Benchmark for ErCo3B2 (P6/mmm)

Lattice constant a. Calculations give 4.948 Å with GGA-PBEsol. In the lab it is 5.005 Å (298 K) and 5.003 Å (298 K).

Lattice constant c. Calculations give 2.943 Å with GGA-PBEsol. Measurements give 3.023 Å (X-ray diffraction).

Volume. Calculations give 10.54 Å³/atom with r2SCAN meta-GGA, 10.74 Å³/atom with PET-OMat-S (machine-learned potential) and 10.4 Å³/atom with GGA-PBEsol. Experiment gives 10.94 Å³/atom (diffraction).